Calculated properties

compound & space group & theory & remark & formation energy [eV/atom] & measured \\
\hline
praseodymium hexaboride & #221 & revTPSS & - & -0.5 & - \\
AuCu3-type YPd$_{3}$ & - & HSEsol & - & -1.0 & formation enthalpy -316 kJ/mol (direct synthesis calorimetry) \\
orthorhombic dibarium silicate & - & B3LYP & - & -3.2 & formation enthalpy -2287.8 kJ/mol, or -3.3874 eV/atom (298 K) \\
rhombohedral KIO3 & R3m & r2SCAN+D3 & - & -1.0 & KIO3 (P1): formation enthalpy -508 kJ/mol (298 K) \\
TlInP2Se6 & P-1 & vdW-DF2 & - & -0.2 & - \\
α-thorium dicarbide & - & RPBE & - & -0.2 & formation enthalpy -117.2 kJ/mol (monoclinic, 298 K) \\
rock-salt MnO & Fm-3m & PBEsol & - & -1.2 & formation enthalpy -90.8 kcal/mol (298 K) \\
LuCd$_{4}$O(BO$_{3}$)$_{3}$ & #8 & PBE0 & - & -2.1 & - \\
Lu$_{5}$Si$_{3}$ & #193 & OFR2 & - & -0.7 & - \\
Ba$_{3}$Tb$_{2}$P$_{4}$S$_{16}$ & #60 & r2SCAN0 & - & -1.5 & - \\
BaLa$_{2}$In$_{2}$S$_{7}$ & #55 & r²SCAN & - & -1.8 & - \\
post-perovskite CaPtO$_{3}$ & - & revPBE+D3 & - & -1.6 & - \\
Hg3Se2Br2 & C2/m & r²SCAN & - & -0.4 & - \\
bismuth oxyselenide & #139 & BLYP & - & -0.9 & formation enthalpy -0.907 eV per atom (give or take 0.035, at 298 K, from decomposition pressures) \\
Ba$_{6}$SbB$_{3}$S$_{12}$ & #14 & BLYP & it relaxed far from the starting structure & -1.5 & - \\
CoGa$_{3}$ & #136 & HSE06+D3 & - & -0.2 & formation enthalpy -117.6 kJ/mol (powder, 298 K, direct synthesis calorimetry) \\